ordered Hf0.5Zr0.5O2 (P21), (001) in-plane biaxial strain of +2.4%, no out-of-plane cell relaxation / PBEsol (remark: doubtful) / energy relative to the unstrained structure 19.76 meV per atom
CuIn3 (R-3m) / PBEsol (remark: doubtful) / ⟨vF⟩ 11.06 10⁵ m/s
MgCdPI (P3m1), +0.5% biaxial strain in the (0001) plane / PBEsol+D3(BJ) (remark: without LO-TO splitting) / ω_max(Γ) 403 1/cm
Sb2WO6 (Aea2) / PET-OMAD-S (machine-learned potential) / bulk modulus B0 75 GPa
ScGaO3 (C2/m) / LDA (remark: doubtful) / direction-averaged hole mass mh (harmonic mean) 1.352 m_e
ordered Sn0.8Si0.2 (R-3m) / PBEsol / average volume per atom 31.6 A^3/atom
HfSn3O8 (C222) / r2SCAN / average volume per atom 13.7 A^3/atom
GeHf5N8 (I-4) / revPBE / calculated lowest direct bandgap 1.725 eV
NbRu3O8 (Cmmm), 6 GPa / PET-OMat-S (machine-learned potential) / average volume per atom 10.8 A^3/atom
tetragonal BaTiO3, [001] axis strained by +1%, remaining dimensions unchanged / rigid-ion Morse (force field) (remark: doubtful; without LO-TO splitting) / ω_max(Γ) 637 1/cm [experiment: unstrained BaTiO3 (P4mm): highest zone-centre phonon = 515 cm⁻¹ (single crystal, Raman)]
NbPCl (P-6m2), at 3 GPa / vdW-DF-C09 / density of electronic states g(E) within roughly 0.4 eV on either side of the Fermi level 0.620 states/eV per atom
crednerite (CuMnO2), under uniaxial strain of +1.5% in the [010] direction / PBE (remark: doubtful) / density of electronic states g(E) within roughly 0.2 eV on either side of the Fermi level 0.110 states/eV per atom / spin polarization near EF 73.18 %